DFT results

* ordered Ba₀.₅Sr₀.₅ZrO₃ [Pmm2]: DFT-LDA cell volume per atom 14.0 Å³ per atom
* kalsilite (KAlSiO4) [P63], +2% biaxial strain in the (0001) plane: PET-OMat-S (machine-learned potential) cell volume per atom 15.5 Å³ per atom; vs experiment: unstrained KAlSiO4 (P63): volume = 14.32 Å³/atom (diffraction)
* CuInO₂ (copper indium oxide) [P6₃/mmc]: r²SCAN cell volume per atom 13.7 Å³ per atom; vs experiment: CuInO2 (R-3m): volume = 13.60 Å³/atom (diffraction)
* AsSbSTe₂ [R3m], 4 GPa: r²SCAN+rVV10 cell volume per atom 25.4 Å³ per atom